First-principles data

With M05, we obtain for ordered Mg0.5Cd0.5Te in No. 115 (P = 1.5 GPa) a theoretical smallest direct gap of 3.536 eV.
Calculations on Sc2NiAs in No. 38 with r2SCAN+rVV10 yield a cell volume per atom of 17.5 A^3/atom.
With PBEsol+D3, we obtain for beta-HgS (+1% axial strain in the [001] direction) (remark: doubtful: the differences between the cells may be largely numerical noise or rounding) a softest optical mode frequency at q = 0 (negative if unstable) of 213.4 1/cm.
With SCAN, we obtain for InYO2 in P63/mmc a cell volume per atom of 16.6 A^3/atom.
Calculations on CuAg3In2 in No. 1 with DFT (PBEsol) yield a DOS within ~0.4 eV of EF of 0.277 states/eV per atom, a Hill shear modulus of 27.43 GPa, an isotropic Young's modulus in the Voigt–Reuss–Hill (VRH) scheme of 75.40 GPa, a Γ-point frequency of the computational cell's topmost phonon branch of 179.8 1/cm, an energy relative to the composition-weighted average of Ag2In and Cu2In in their C2/c forms of 30.46 meV/atom and a Voigt-Reuss-Hill Poisson ratio ν_VRH of 0.374.
With r2SCAN+rVV10, we obtain for VHfS4 in P-6m2 a theoretical E_gap of 0.00 eV.
Calculations on MgY2Ag in Fm-3m with DFT (PBEsol) yield a DOS within ~0.2 eV of EF of 1.184 states/eV per atom, an average band velocity magnitude at EF of 2.586 10⁵ m/s, a Hill shear modulus of 22.34 GPa, an isotropic Young's modulus in the Voigt–Reuss–Hill (VRH) scheme of 59.24 GPa, an elastic stiffness c11 of 73.44 GPa and an elastic stiffness c12 of 48.44 GPa.
Calculations on RbAlSe2 in No. 140 with DFT (PBEsol) yield an elastic stiffness c33 of 88.47 GPa, an elastic stiffness c44 of 13.56 GPa, a Voigt-Reuss-Hill Poisson ratio ν_VRH of 0.248, a longitudinal sound velocity vl (polycrystalline) of 3.336 km/s, a polycrystalline transverse sound velocity of 1.931 km/s and a θD from the mean sound velocity of 212.0 K.
Calculations on Be3Zn2SeTe4 in No. 160 (-2.25% strain along the [11-20] axis, no transverse cell relaxation) with HSE06 hybrid DFT yield a theoretical E_gap of 2.12 eV.
Calculations on MgZnO2 in P3m1 (+4.5% uniaxial strain along [0001]) with vdW-DF-cx yield a theoretical smallest direct gap of 1.730 eV. In the lab, MgZnO2 (alloy, P63mc) shows a band gap of 4.5 eV (film).
Calculations on Al3C in No. 166 with r2SCAN meta-GGA yield a DOS within ~0.2 eV of EF of 0.228 states/eV per atom, an average band velocity magnitude at EF of 9.173 10⁵ m/s, a direction-averaged ωp of 6.904 eV, a basal-plane Drude plasma energy ħω_p of 7.543 eV, a c-axis Drude plasma frequency of 5.402 eV and a directionally averaged resistivity–mean free path product of 11.17 10⁻¹⁶ Ω m².
Calculations on FeCu4S4 in No. 121 with DFT (PBEsol) yield a polycrystalline transverse sound velocity of 2.650 km/s and a θD from the mean sound velocity of 351.0 K.